Computed values

- TeS2 (space group R-3m), -1% biaxial strain in the (0001) plane: r2SCAN+D3(BJ) volume 24.6 Å³/atom
- magnesium sulfide (space group No. 160): PET-MAD-S 1.6 (machine-learned potential) volume 22.7 Å³/atom; vs observed: MgS (Fm-3m): volume = 17.61 Å³/atom (diffraction)
- NaLuAs2O6 (space group R3): PBEsol volume 13.2 Å³/atom
- zincblende zinc sulfide (space group No. 216): r2SCAN volume 19.5 Å³/atom; vs observed: volume = 19.09 Å³/atom (diffraction)
- ordered In0.5Ga0.25Al0.25As0.75P0.25 (space group No. 8), -2% (001) biaxial strain: HSE06 volume 24.3 Å³/atom
- Al5P2As3 (space group I-4m2): GFN1-xTB (tight binding) volume 21.5 Å³/atom
- CsRbAlGaS4 (space group C2): r2SCAN+SOC volume 30.2 Å³/atom
- NH4At (space group No. 44), +2% (001) biaxial strain: r2SCAN volume 17.6 Å³/atom
- NaScAg2Cl6 (space group No. 146): r2SCAN volume 23.9 Å³/atom
- scandium oxysulfide (space group No. 71): PBEsol volume 15.4 Å³/atom; vs observed: Sc2O2S (P63/mmc): volume = 13.43 Å³/atom (diffraction)
- CdZn3S3Te (space group P3m1): PBEsol volume 22.7 Å³/atom
- Nb2Fe (space group No. 140): r2SCAN volume 15.5 Å³/atom
- tantalum disulfide (space group No. 166): optPBE-vdW volume 20.6 Å³/atom; vs observed: TaS2 (Fmm2): volume = 35.06 Å³/atom (diffraction)
- MgCdTeS (space group Pm): HSE06 volume 29.7 Å³/atom
- MgHgZnTe3 (space group No. 3): HSE06 volume 29.1 Å³/atom
- Zr2O (space group No. 58): HSE06 volume 15.7 Å³/atom
- CoGeSi (space group P21/m): PBEsol volume 13.4 Å³/atom
- MnCo5P (space group P4/mmm): r2SCAN (remark: doubtful) volume 11.5 Å³/atom
- RbCsMgBrCl3 (space group I4mm), +1% biaxial strain in the (001) plane: LAK volume 31.5 Å³/atom
- orthorhombic copper monotelluride, +3% (001) biaxial strain: r2SCAN+rVV10 volume 23.3 Å³/atom; vs observed: unstrained CuTe (Pmmn): volume = 21.37 Å³/atom (diffraction)
- InGaAl3N5 (space group R3m): PBEsol volume 11.6 Å³/atom
- LiNbO3-type ZnSnO3 (space group R3c): rigid-ion Morse (force field) volume 11.0 Å³/atom
- L10 NiFe (space group No. 123), -3% [100] uniaxial strain: MACE-MPA-0 (machine-learned potential) volume 11.2 Å³/atom; vs observed: unstrained NiFe (P4/mmm): volume = 11.49 Å³/atom (diffraction)
- thallium arsenic selenide (space group No. 160), at 1 GPa: HSE06 volume 29.1 Å³/atom; vs observed: Tl3AsSe3 (R3m) at ambient pressure: volume = 28.50 Å³/atom (diffraction)
- ilmenite-type zinc metagermanate: r2SCAN-L volume 10.0 Å³/atom
- SnZrS2Te2 (space group No. 8): r2SCAN+D3(BJ) volume 28.2 Å³/atom
- hafnium dichloride (space group No. 160): PET-OMat-S+D3(BJ) (machine-learned potential) volume 20.7 Å³/atom
- CaPtTe (space group No. 109): PBEsol volume 24.4 Å³/atom
- YHBrI (space group No. 186), at 2 GPa: r2SCAN+D3(BJ) volume 22.9 Å³/atom
- GeSi2 (space group No. 164), at 1.5 GPa: GFN1-xTB (tight binding) volume 22.4 Å³/atom
- HfSeTe (space group No. 156), +2.4% [11-20] uniaxial strain: HSE06+D3(BJ) volume 26.3 Å³/atom
- AlB3N4 (space group No. 215), -1.5% [110] uniaxial strain: GFN1-xTB (tight binding) volume 7.2 Å³/atom